Computed values

At the r2SCAN+rVV10 level, rhombohedral Ti5C4N in #166 shows a density of 5.03 g/cm³, an energy above competing phases of 8 meV/atom, a cohesive energy of 7.26 eV/atom and a states at Fermi level of 0.20 per eV per atom.
At the r2SCAN level, a (01-12)-oriented surface of skutterudite Sn3Ir2S3 in #148 (remark: may be polar) shows a surface energy of 1.17 J/m².
At the Boltzmann equation in r2SCAN+rVV10, with Se's mass set to 127.6 level, triclinic In3AsSe6 in #2 (temperature: 300, grain: 20, mass of: Se, mass: 127.6) shows a mean lattice thermal conductivity in grains of 20 nm at 300 K by the Boltzmann equation in r2SCAN, with one element's mass changed of 0.53 W/(m K).
According to r2SCAN, monoclinic BaGa2As2 in #14 has a lattice thermal conductivity in its best direction at 300 K by the Boltzmann equation in r2SCAN of 2.56 W/(m K).
At the B3LYP level, tetragonal Zn2GeS4 in #121 shows a volume of 22.8 Å³ per atom.
According to r2SCAN, a (210)-oriented surface of cubic DyGa3 in #221 has a surface energy of 0.93 J/m².
According to r2SCAN, a (331)-oriented surface of cubic ReNi7 in #225 has a surface energy of 2.59 J/m².
According to r2SCAN with independent particles and HSE06's gap, at long wavelengths, orthorhombic Ga8GeO14 in #26 has a long-wave birefringence by independent particles of 0.024 and a long-wave refractive index by independent particles of 1.75.
At the r2SCAN+rVV10 level, Y4Ga2O9 in P21/c shows a net magnetic moment of 0.00 μB per atom.
At the r2SCAN level, a (110)-oriented surface of monoclinic ordered Hf0.75Zr0.25O2 in #3 shows a surface energy of 1.62 J/m².
At the r2SCAN level, Y2Nb2C3 in C2/m shows a London penetration depth without defects in r2SCAN, with any correction for spin-orbit coupling of 73 nm, a coherence length without defects in r2SCAN, with any correction for spin-orbit coupling of 1036 nm, a product of λ and the phonons' mean square energy in r2SCAN, with any correction for spin-orbit coupling of 708 meV², a logarithmic mean energy of the phonons that couple in r2SCAN, with any correction for spin-orbit coupling of 32.6 meV and a depairing current density without defects of 1.8 MA/cm².
At the r2SCAN, of the electrons alone, at long wavelengths level, rhombohedral AlGeTe in #166 shows a birefringence of 0.505 and a refractive index of 2.996.
According to PBEsol, a (01-15)-oriented surface of rhombohedral Na2Sr2Ag15 in #166 has a surface energy of 0.88 J/m².
At the r2SCAN level, a (001)-oriented surface of orthorhombic Ta3W in #71 shows a surface energy of 2.89 J/m².
According to r2SCAN, Y2Zn17 in R-3m has a formation energy of -0.28 eV per atom. Measurements on Y2Zn17 (R-3m) find a formation enthalpy of -533 kJ/mol (298 K, Zn vapour pressure).
At the HSE06 level, rhombohedral RaGeO3 in #166 shows a calculated least direct gap of 3.37 eV.
At the Boltzmann equation in r2SCAN, with Ba's mass set to 87.6 level, CaFe2O4-type BaGd2O4 (temperature: 300, mass of: Ba, mass: 87.6) shows a mean width of the phonons, as a share of their frequency, at 300 K by the Boltzmann equation in r2SCAN, with one element's mass changed of 2.60 %, a share of the lattice thermal conductivity that is tunnelling between modes at 300 K by the Boltzmann equation in r2SCAN, with one element's mass changed of 9.07 %, a share of the heat-carrying phonons' scattering that is by four-phonon collisions at 300 K by the Boltzmann equation in r2SCAN, with one element's mass changed of 5.7 % and a free path beyond which half of the heat is carried at 300 K by the Boltzmann equation in r2SCAN, with one element's mass changed of 27.1 nm.
At the HSE06 level, orthorhombic Ra2La2O5 in #64 shows a calculated least direct gap of 4.65 eV, a calculated band gap with spin-orbit coupling of 4.40 eV, a density of 8.27 g/cm³ and an energy above competing phases of 69 meV/atom.
According to r2SCAN, LiY2TlO in P4/mmm has a bulk modulus of 81 GPa.
At the r2SCAN+rVV10 level, a (10-10)-oriented surface of rhombohedral Y3Pd2 in #148 shows a surface energy of 1.26 J/m².
According to r2SCAN, a (10-10)-oriented surface of hexagonal Ti4GeN3 in #194 has a work function of 3.12 eV.
According to r2SCAN, La4Ir6O19 in I23 has a net magnetic moment of 0.07 μB per atom.
According to r2SCAN+U, FeCrWO6 in P42nm has a largest atomic moment of 3.97 μB, a magnetisation of 0.25 T and a lead of parallel spins over the best other order of -73 meV per magnetic atom.
At the r2SCAN level, rhombohedral ZnGaAsS in #160 shows a lattice thermal conductivity along a at 300 K by the Boltzmann equation in r2SCAN of 20.39 W/(m K), a lattice thermal conductivity along b at 300 K by the Boltzmann equation in r2SCAN of 20.39 W/(m K), a lattice thermal conductivity along c at 300 K by the Boltzmann equation in r2SCAN of 19.96 W/(m K), a free path beyond which half of the heat is carried at 300 K by the Boltzmann equation in r2SCAN of 197.6 nm, a mean lattice thermal conductivity with one isotope of each element at 300 K by the Boltzmann equation in r2SCAN of 20.82 W/(m K) and a share of the heat-carrying phonons' scattering that is by four-phonon collisions at 300 K by the Boltzmann equation in r2SCAN of 9.8 %.